Simulation summary

formula	symmetry	system	method	remark	result	measured
Ti$_{6}$C$_{3}$N	C2, no. 5	-	PET-OMAD-S (machine-learned potential)	-	formation enthalpy -1.07 eV per atom	-
AgZnGaSe3	Cm	-	r²SCAN+D3(BJ)-ATM	-	formation enthalpy -0.61 eV per atom	-
Co$_{2}$Pd$_{3}$Ni	C2/m, no. 12	-	PBEsol	-	net magnetic moment μ 0.92 μ_B/atom	-
CsSr$_{2}$BiO$_{5}$	Immm, no. 71	on the lattice of RbSr2BiO5	LAK	-	average electron effective mass 0.57 m_0	-
CdZrSi$_{2}$O$_{7}$	C2, no. 5	-	MACE-MPA-0 (machine-learned potential)	-	mean atomic volume 12.8 Å3/atom	-
SnCdSSe	Pmmn, no. 59	on the lattice of SnGeSSe	PBEsol	-	mean nearest-neighbour (NN) spacing 2.749 Å; Cd-site bond length averaged over the 6 nearest neighbours 2.772 Å	-
HfCoSi	Pnma, no. 62	+2% biaxial strain in the (010) plane	PBEsol	-	mean atomic volume 14.3 Å3/atom	-
Pt$_{3}$CuAl$_{4}$	Pmmm, no. 47	-	MS1	-	DOS within ~0.2 eV of E$_{F}$ 0.249 states/eV per atom	-
Ti$_{3}$C$_{2}$Si	P6$_{3}$/mmc, no. 194	+3% biaxial strain in the (10-10) plane	HSE06	-	DOS within ~0.4 eV of E$_{F}$ 0.263 states/eV per atom; energy relative to the unstrained structure 28.50 meV/atom; half-trace of the in-plane stress tensor (compression negative) 12.27 GPa	-
Mg2Au5P2	P4/mmm	-	r²SCAN+rVV10	-	DOS within ~0.2 eV of E$_{F}$ 0.244 states/eV per atom	-
SrIrNi	Imma, no. 74	+1.6% uniaxial strain along [100]	PBEsol	-	DOS within ~0.2 eV of E$_{F}$ 0.755 states/eV per atom; energy relative to the unstrained structure 2.322 meV/atom; uniaxial stress (+ tensile, − compressive) 2.278 GPa	-
Ta4AlSn	I422	-	HSE06	-	DOS within ~0.2 eV of E$_{F}$ 0.488 states/eV per atom	-
Ni$_{3}$In	P6$_{3}$/mmc, no. 194	+4.5% biaxial strain in the (0001) plane	PBEsol	-	lattice parameter a 5.503 Å; cell length c 4.024 Å; theoretical density 9.155 g/cm3; mean nearest-neighbour (NN) spacing 2.524 Å; shortest Ni–neighbor distance in the first coordination shell 2.482 Å; longest Ni–X distance (X = first-shell neighbor) 2.985 Å	unstrained Ni3In (DO19, P63/mmc): a = 5.33, c = 4.25 Å
MgYAu2	P4/mmm	-	HSE06	-	computed bandgap energy 0.00 eV	-
SrGaTaO$_{5}$	C2/c, no. 15	+1.5% uniaxial strain along [010], other dimensions held	PBEsol	-	directionally averaged hole effective mass (harmonic mean) 2.445 m_0; energy relative to the unstrained structure 2.085 meV/atom; uniaxial stress (+ tensile, − compressive) 3.616 GPa	-
cubic Laves phase Au$_{2}$Pb	-	-0.5% biaxial strain in the (001) plane	r2SCAN	-	computed bandgap energy 0.00 eV	unstrained Au2Pb (Fd-3m): band gap 0 eV (a metal, no gap)
SnTe2	P63mc	-2% biaxial strain in the (0001) plane	SCAN	-	DOS within ~0.2 eV of E$_{F}$ 0.403 states/eV per atom	-
Ca$_{4}$TiN$_{4}$	P$\bar{1}$, no. 2	-1% uniaxial strain along [001]	MACE-MPA-0 (machine-learned potential)	-	mean atomic volume 15.9 Å3/atom	unstrained Ca4TiN4 (P-1): volume 15.77 Å³/atom (diffraction)
Hf$_{2}$S$_{2}$SeTe	P2$_{1}$/m, no. 11	-	BEEF-vdW	-	589 nm reflectivity 43.34 %; RI at 589 nm 3.153; extinction coefficient k at 589 nm 2.239; RI at 193 nm 2.125; extinction coefficient k at 193 nm 1.984	-
Ag$_{5}$Al$_{7}$	Amm2, no. 38	-	PBEsol	-	mean atomic volume 16.3 Å3/atom	-
Ga$_{3}$Se$_{2}$S	P3m1, no. 156	at 8 GPa	PBE0-1/3	-	computed bandgap energy 2.50 eV	-
Sn$_{2}$BiNbO$_{6}$	R3, no. 146	+1.5% uniaxial strain along [11-20]	GW (G₀W₀@r²SCAN)	-	computed direct gap E$_{g}$,dir 3.764 eV	-
SiI$_{3}$At	Pmn2$_{1}$, no. 31	at 2 GPa	HSE06+D3	-	lattice parameter a 8.236 Å; lattice parameter b 6.951 Å; cell length c 6.668 Å; theoretical density 5.384 g/cm3; mean nearest-neighbour (NN) spacing 2.440 Å; shortest Si–neighbor distance in the first coordination shell 2.420 Å	-
IrNiCoCu	P3m1, no. 156	-	revTPSS	doubtful: it includes the strain energy of another functional's geometry	formation enthalpy 0.10 eV per atom	-